Calculated properties

Rh₃TiZr₂ (P4/mmm, tetragonal) was studied in r2SCAN, where its shear modulus equals 37 GPa and its Young's modulus equals 104 GPa.
Within r2SCAN+rVV10, BMoTi (Cmcm, orthorhombic) is found to have a density of 7.09 g/cm³, an energy above competing phases of 3 meV/atom, a cohesive energy of 6.38 eV/atom and a states at Fermi level of 0.47 per eV per atom.
In experiments on BaGeSe4Zn (Ama2), the band gap is 2.46 eV (powder). BaGeSe₄Zn (Ama2, orthorhombic) was studied in HSE06, where its calculated band gap equals 2.43 eV.
Within r2SCAN, a Ba₇CaO₁₆Sr₈(101̄7) slab (R3̄m, rhombohedral) is found to have a surface energy of 0.69 J/m2.
As measured, CuGaS2 (I-42d) has a band gap of 2.43 eV (chalcopyrite). Within HSE06, chalcopyrite copper gallium disulfide is found to have a calculated least direct gap of 2.15 eV.
Within HSE06, Ge₃O₈Zn₂ (P4₃32, cubic) is found to have a calculated least direct gap of 4.63 eV and a calculated band gap with spin-orbit coupling of 4.58 eV.
Within the study of doping limits (r2SCAN, against HSE06's band edges), GeO₆Ti₂ (Ibam, orthorhombic) is found to have a n-type doping limit below the conduction-band bottom of 0.95 eV.
Within r2SCAN+rVV10, GaLaTe₂ (P2₁/m, monoclinic) is found to have a calculated band gap of 1.27 eV.
Mg₃₂Nb₁₅O₇₂Ta (P3, trigonal) was studied in r2SCAN, where its magnetic moment equals 0.00 μB/atom.
an AgBaFS(1 0 2) slab (P4/nmm, tetragonal) was studied in r2SCAN, where its ionization potential equals 4.17 eV.
Within r2SCAN, Ba₂O₇Sb₂ (Imma, orthorhombic) is found to have a density of 6.42 g/cm³, an energy above competing phases of 19 meV/atom and a cohesive energy of 4.88 eV/atom.
ErGeZn (P6₃/mmc, hexagonal) was studied in r2SCAN, where its volume equals 19.5 Å³/atom.